First-principles data

rock-salt calcium selenide; r2SCAN+rVV10; ΔHf -2.3 eV per atom; vs experimental value: formation enthalpy = -368.4 kJ/mol
monoclinic ZnGeSiO5 (space group No. 15); HSE06; ΔHf -2.1 eV per atom
orthorhombic Ba3GeO (space group No. 74); HSE06; ΔHf -1.4 eV per atom
LaAg5 (space group F-43m); r²SCAN; ΔHf -0.2 eV per atom
rhombohedral TaSn2GaO6 (space group No. 146); HSE06; ΔHf -2.0 eV per atom
trigonal SnMg2As2 (space group No. 164); HSE06; ΔHf -0.4 eV per atom
orthorhombic SbSeBr (antimony selenobromide) (space group No. 62); vdW-DF-cx; ΔHf -0.4 eV per atom
tetragonal TlNaSe (space group No. 129); r²SCAN; ΔHf -0.8 eV per atom
trigonal Th2N2Te (space group No. 164); r²SCAN; ΔHf -2.0 eV per atom
hexagonal Pt2LuB (space group No. 180); r²SCAN; ΔHf -1.1 eV per atom
monoclinic In2BF5 (space group No. 12); r²SCAN; ΔHf -2.5 eV per atom
monoclinic Ge3Si2O9 (space group No. 5); r2SCAN+rVV10; ΔHf -2.2 eV per atom
BaPt2Al2 (space group I4/mmm); GGA-PBEsol; ΔHf -0.9 eV per atom
monoclinic perovskite bismuth scandate; HSE06; ΔHf -2.4 eV per atom
Ca2Nb2O7 (space group Fd-3m); r²SCAN; ΔHf -3.2 eV per atom; vs experimental value: Ca2Nb2O7 (P21): formation enthalpy = -3346 kJ/mol (298.15 K)
monoclinic ScHgKS3 (space group No. 11); r2SCAN+rVV10; ΔHf -1.4 eV per atom